DFT results

Compound & Space group & System & Functional & Remark & Result & measured \\
\hline
Ruddlesden–Popper Sr$_{3}$Ti$_{2}$O$_{7}$ & No. 139 & P incorporated on the O sublattice (P$_{\mathrm{O}}$) (site 1 of 3), sublattice concentration 1/28 & r2SCAN & doubtful & computed largest gap near E$_{F}$ 0.861 eV & undoped Sr3Ti2O7 (I4/mmm): band gap = 3.14 eV (powder, UV-visible diffuse reflectance) \\
Pt$_{6}$Cu$_{5}$Sb & - & film with its surfaces parallel to the (001) planes, ~12 Å thick, indexed on the ordered crystal's axes, outermost Cu replaced by Ag & HSE12 & - & computed bandgap energy 0.00 eV & - \\
Pt$_{4}$S$_{6}$TeSe & No. 8 & - & HSE06+D3(BJ) & - & computed bandgap energy 0.55 eV & - \\
Nb$_{4}$Se$_{3}$S$_{5}$ & No. 8 & - & rVV10 & - & formation enthalpy -1.01 eV atom⁻¹ & - \\
In$_{3}$AlN$_{3}$As & No. 156 & - & r2SCAN & - & cell length a 3.646 Å; unit-cell parameter c 11.88 Å & - \\
UCoAs$_{2}$ & No. 129 & - & PBEsol & - & net magnetic moment μ 0.48 μB/atom & net moment = 0.45 μB/atom (roughly) \\
In2HfCl2Br4 & C2/m & (001) surface, 11.9 Å film & HISS+SOC & - & valence band maximum below the vacuum level 7.28 eV & - \\
HfV3C4 & R-3m & (11-20) surface, 7.5 Å film & r2SCAN & - & surface energy 3.10 J/m2 & - \\
ScBiSe$_{3}$ (010) surface & No. 11 & 7.9 Å thick layer & WC & - & conduction band minimum below the vacuum level 4.22 eV & - \\
BaRhIrSn$_{2}$ (100) surface & No. 129 & 9.2 Å thick layer & PBEsol & - & surface energy 0.96 J/m2 & - \\
Sn$_{2}$SiGe$_{3}$Se$_{12}$ & No. 1 & - & HSE06 & - & volume per atom 29.3 Å^3/atom & - \\
ZrV$_{2}$SnSe$_{8}$ & No. 5 & 2D sheet, 1-layer slab & rMS-RPBEl & - & net magnetic moment μ 0.18 μB/atom & - \\
ZrTi$_{2}$WN$_{2}$ (010) surface & No. 38 & 13.8 Å thick layer & r2SCAN & - & surface energy 1.96 J/m2 & - \\
MnBe$_{3}$Se$_{4}$ & No. 215 & - & SevenNet-l3i5 (machine-learned potential) & not the ground state & formation enthalpy -0.68 eV atom⁻¹ & - \\
Co$_{2}$Ag$_{3}$Cu (11$\bar{2}$0) surface & No. 156 & 6.7 Å thick layer & PBEsol & - & work function φ 4.43 eV & - \\
HfNb$_{7}$Al$_{2}$C$_{6}$ & No. 156 & - & r2SCAN & - & cell length a 3.153 Å; unit-cell parameter c 24.41 Å & - \\
Ir$_{2}$PtCuAl$_{8}$ & No. 89 & neutral Pt antisite on the Ir site (Pt$_{\mathrm{Ir}}$) (next to 8 Al and 2 Cu), 24 atoms per supercell & r2SCAN & - & average displacement of first-nearest-neighbor atoms away from the defect site 0.024 Å; largest host-atom relaxation distance 0.033 Å & - \\
Ti$_{8}$Ir$_{2}$Ga (001) surface & No. 12 & 11.9 Å thick layer & HSE06 & doubtful: it includes the strain energy of another functional's geometry & surface energy 2.67 J/m2 & - \\
Al2PAs & P-4m2 & neutral P vacancy, 32-atom cell & HSE06 & doubtful: a hybrid seldom loses a moment, so this one has probably kept a false state from its start & computed largest gap near E$_{F}$ 1.714 eV; computed gap between the highest occupied and lowest unoccupied levels 0.000 eV; M$_{tot}$ per cell 0.000 μ_B; maximum local spin moment 0.000 μ_B & - \\
CaPtAl & No. 189 & - & r2SCAN & - & cell length a 6.892 Å; unit-cell parameter c 4.305 Å; calculated density 7.373 g/cm³; ⟨d$_{NN}$⟩ 2.763 Å; minimum nearest-neighbour distance 2.693 Å & - \\
TiMn$_{2}$Ge & No. 225 & Mg incorporated on the Ti sublattice (Mg$_{\mathrm{Ti}}$), sublattice concentration 1/8 & PBEsol+DMFT & - & maximum long-time d-shell magnetic moment in the paramagnetic phase 1.992 μ_B; largest instantaneous d-shell magnetic moment 2.682 μ_B & - \\
Cd$_{2}$SiO$_{4}$ (cadmium orthosilicate) & No. 70 & (001) facet, 11.8 Å thick layer & r2SCAN+D3(BJ)-ATM & doubtful: it includes the strain energy of another functional's geometry & surface energy 1.11 J/m2 & - \\
Ru$_{2}$TbP$_{2}$ (1 0 0) & No. 139 & thickness t = 4.0 Å & PBEsol & - & net magnetic moment μ 1.22 μB/atom & - \\
In$_{3}$Se$_{2}$S$_{2}$ (110) surface & No. 12 & 14.8 Å thick layer & r2SCAN+rVV10 & - & conduction band minimum below the vacuum level 5.05 eV & - \\
stannite Cu2HgSiTe4 & I-42m & Pt substituting for Cu, 1 in 8 & r2SCAN+D3(BJ) & - & energy of substitution 0.71 eV & - \\
Zn$_{2}$Ti$_{3}$O$_{8}$ & No. 12 & neutral Ti monovacancy (V$_{\mathrm{Ti}}$) (site 1 of 2), 26 atoms per supercell & r2SCAN & doubtful: the cell, or its vacuum, may be too small for this result & average displacement of first-nearest-neighbor atoms away from the defect site 0.279 Å; largest host-atom relaxation distance 0.449 Å & - \\
MgMoN2 & P63/mmc & Au substituting for Mg, 1 in 8 & MACE-MPA-0 (machine-learned potential) & - & energy of substitution 5.43 eV & - \\
Y6GaSb2 & P31m & - & r2SCAN & - & mean density of states in a window of roughly ±0.4 eV centred on E$_{F}$ 1.226 states/eV per atom & - \\
ZrTiSe$_{3}$Te & No. 156 & Ga incorporated on the Ti sublattice (Ga$_{\mathrm{Ti}}$), sublattice concentration 1/4 & r2SCAN & doubtful: it includes the strain energy of another functional's geometry & energy of substitution 2.62 eV & - \\
FeNi2 & P-62m & Au substituting for Fe (site 1 of 2), 1 in 9 & r2SCAN & - & mean density of states in a window of roughly ±0.4 eV centred on E$_{F}$ 0.778 states/eV per atom; near-E$_{F}$ spin polarization -64.77 %; M$_{tot}$ per cell 35.73 μ_B; maximum local spin moment 3.070 μ_B & - \\
Na3SbCo2O6 & C2/m & - & PBEsol & - & volume per atom 10.9 Å^3/atom & - \\
Au$_{2}$SnSb (11$\bar{2}$0) surface & No. 160 & 6.2 Å thick layer & MS-B86bl & - & work function φ 4.40 eV & - \\